Calculated properties

At the PET-OMat-S (machine-learned potential) level, FeNi (Pm-3m) shows a cell volume per atom of 11.4 A^3/atom. In experiments on FeNi (P4/mmm), the volume is 11.49 Å³/atom (diffraction).
According to r2SCAN, Ga2AlN3 (R3) has a calculated band gap E_g of 3.10 eV. Measurements on Ga2AlN3 (alloy, P63mc) find a band gap of 4.09 eV (film, photoluminescence peak).
According to r2SCAN, Ba2TiSnO6 (Pmm2) (-1.6% uniaxial strain along [001]) has an elastic strain energy of 2.184 meV/atom and a stress along the uniaxial loading direction (positive for tension) of -2.973 GPa.
According to PBE+U, CsHgVF6 (Imma) has a heat of formation of -2.74 eV atom⁻¹.
At the PBEsol level, MgCdHg8Se10 (P3m1) shows a heat of formation of -0.33 eV atom⁻¹.
At the PBE level, Ni4GeSi3 (Pm) ((001) biaxial strain, ε = +2%) shows a distance from Ni to its farthest first-shell neighbor of 2.876 angstrom and an ε_zz (z normal to the (001) plane) of -1.848 %.
According to PBE, Hg2AsCl (P3m1) (remark: without LO-TO splitting) has a maximum zone-center phonon frequency (no LO-TO splitting) of 181 1/cm.
According to PBEsol, Si3CGe2 (P3m1) (+1% biaxial strain in the (0001) plane) has a cell parameter a of 3.679 angstrom, a unit-cell parameter c of 9.077 angstrom, a crystal density of 3.769 g/cm³, a mean nearest-neighbor separation of 2.160 angstrom, a smallest first-neighbour distance of carbon of 1.903 angstrom and a distance from C to its farthest first-shell neighbor of 1.903 angstrom.
At the MACE-MPA-0 (machine-learned potential) level, CaSeO4 (P6222) shows a K_0 of 58 GPa.
At the PBE level, L12 Pt3Sn (Pm-3m) shows a Θ_D (elastic) of 243.0 K.
According to r2SCAN, Ni2P (P-62m) (-1.2% uniaxial strain along [0001]) (remark: doubtful) has an elastic strain energy of 0.626 meV/atom.
According to HSE06@PBE, AlGe2TaO6 (Fm-3m) (at 8 GPa) has a calculated band gap E_g of 3.14 eV.
According to PBEsol, Al5P4As (I-4) (with the lattice vectors of Al5P4Sb) has a mean nearest-neighbor separation of 2.415 angstrom and an As-site bond length averaged over the 4 nearest neighbours of 2.485 angstrom.
According to PBEsol, LiAuCuGa (F-43m) has a heat of formation of -0.30 eV atom⁻¹.
At the EAM (force field) level, Cu5Al3 (P-6m2) shows an elastic modulus C44 of 11.29 GPa, a Poisson's ratio (Hill) of 0.441, an aggregate compressional wave velocity V_P of 4.606 km s⁻¹, a speed of sound (shear waves, polycrystal) of 1.501 km s⁻¹ and a Θ_D (elastic) of 208.4 K.
At the PBEsol level, CsF (F-43m) shows a cell volume per atom of 34.4 A^3/atom. In experiments on CsF (Fm-3m), the volume is 27.11 Å³/atom (diffraction).
At the r2SCAN level, Sc4Co7Ge6 (Im-3m) (+0.8% uniaxial strain parallel to [111]) shows a N(E) within ~0.4 eV of E_F of 0.549 states/eV per atom, an elastic strain energy of 0.734 meV/atom and a stress along the uniaxial loading direction (positive for tension) of 2.108 GPa.
At the SCAN level, ReWS2Se2 (P3m1) (under an applied pressure of 1.5 GPa) shows a calculated band gap E_g of 0.00 eV.
At the PBEsol level, a sheet of Sn2Ge2S4TeSe3 (-0.8% biaxial strain in its plane) shows an elastic strain energy of 1.675 meV/atom and a mean normal membrane stress (tension positive) of -0.803 N/m.
At the SevenNet-0 (machine-learned potential) level, LaH2F (P6/mmm) (-0.8% uniaxial strain parallel to [11-20]) shows a cell volume per atom of 17.6 A^3/atom.
According to rev-vdW-DF2, CuGaO2 (Cmc21) (+1% biaxial strain in the (001) plane) has a distance from Ga to its farthest first-shell neighbor of 2.009 angstrom and an ε_zz (z normal to the (001) plane) of -1.320 %.
At the PBEsol level, InGaO3 (R3c) shows a cell volume per atom of 11.1 A^3/atom. Experimentally, InGaO3 (P63/mmc) has a volume of 11.42 Å³/atom (diffraction).
According to PBEsol, TiV3O8 (P2/m) has a N(E) within ~0.4 eV of E_F of 0.458 states/eV per atom, an electron spin polarization in an energy window around E_F of 79.95 % and a largest local magnetic moment (spin contribution) of 1.132 Bohr magnetons.
At the rigid-ion Morse (force field) level, ZnSnO3 (R32) shows a cell volume per atom of 11.1 A^3/atom.
According to PBE, Ti3Mo3C2N4 (P-3m1) (+3.6% shear strain between [11-20] and [1-100]) has a calculated band gap E_g of 0.00 eV.
At the PBEsol level, C16 Al2Cu ((001) biaxial strain, ε = +2%) shows an elastic strain energy of 7.133 meV/atom and a mean biaxial stress (tension positive) of 4.037 GPa.
According to LDA, V2Mo2O11 (R-3m) (-0.5% uniaxial strain parallel to [0001]) has a calculated direct band gap of 0.624 eV.
According to PBEsol, W2MoCrN4 (P3m1) has a cell volume per atom of 9.5 A^3/atom.
According to r2SCAN, MgSnN2 (R3m) (on the lattice of MgGeN2) has a calculated direct band gap of 0.559 eV. When unstrained MgSnN2 (alloy, Fm-3m) is measured, the band gap is 2.3 eV.
At the PBEsol level, a free-standing 2D crystal of Hf4TiSnS12 shows an ionization potential (IP) of 6.29 eV.
At the PBEsol level, NaNiSe2 (C2/c) shows a cell volume per atom of 20.7 A^3/atom.
At the PBE level, NbBi (I41md) ((001) biaxial strain, ε = +1.6%) shows a calculated band gap E_g of 0.00 eV.